First-principles data

Calculations on CoAlO3 (R-3, #148) (under 3 GPa pressure) with GGA-PBE (remark: doubtful) yield an orientationally averaged effective hole mass (harmonic average) of 4.260 m₀.

With GGA-PBEsol, we obtain for α-TeO2 a calculated direct band gap of 2.926 eV. Experiment gives it a smallest direct gap of 3.79 eV (alpha-TeO2 (paratellurite), powder, diffuse reflectance spectroscopy).